First-principles data

r²SCAN+rVV10 gives K2W3Mo3Te6 (space group Pm) (no spin) a cell volume per atom of 39 Å³ per atom. DFT (PBE) predicts that K3PO4 (space group Cmc2_1) has a cell volume per atom of 18 Å³ per atom. r²SCAN+rVV10 predicts that CsAgC4Cl2 (space group Pm) has a cell volume per atom of 19 Å³ per atom. DFT (r2SCAN) gives ZrFe3CoP2 (space group Pmn21) a cell volume per atom of 13 Å³ per atom. DFT (PBE) predicts that Ti2ReB2 (space group P4/mbm) has a cell volume per atom of 11 Å³ per atom. When it is measured, the volume is 11.09 Å³/atom (diffraction). DFT (r2SCAN) predicts that PaPtGe (space group P3m1) has a cell volume per atom of 20 Å³ per atom. r²SCAN+rVV10 gives K2Te3 (space group Cmc2_1) a cell volume per atom of 37 Å³ per atom. When K2Te3 (Pnma) is measured, the volume is 38.32 Å³/atom (diffraction). r²SCAN+U predicts that Li5Co2F12 (space group C2) has a cell volume per atom of 11 Å³ per atom. r²SCAN+rVV10 predicts that NaFeO2·H2O (space group P212121) has a cell volume per atom of 10 Å³ per atom. DFT (LDA) predicts that ZnMnO2 (space group I-42d) has a cell volume per atom of 11 Å³ per atom. r²SCAN+rVV10 gives Ba4Fe2S4I5 (space group I4/m) a cell volume per atom of 32 Å³ per atom. When Ba4Fe2S4I5 (I4/m) is measured, the volume is 32.34 Å³/atom (153 K, diffraction). DFT (r2SCAN) predicts that Tl3AsO4 (space group P6_3) has a cell volume per atom of 22 Å³ per atom. DFT (r2SCAN) gives ordered K0.5Na0.5O (space group I4_122) a cell volume per atom of 19 Å³ per atom. r²SCAN+rVV10 predicts that AuMo2S4Cl (space group Pmm2) has a cell volume per atom of 20 Å³ per atom.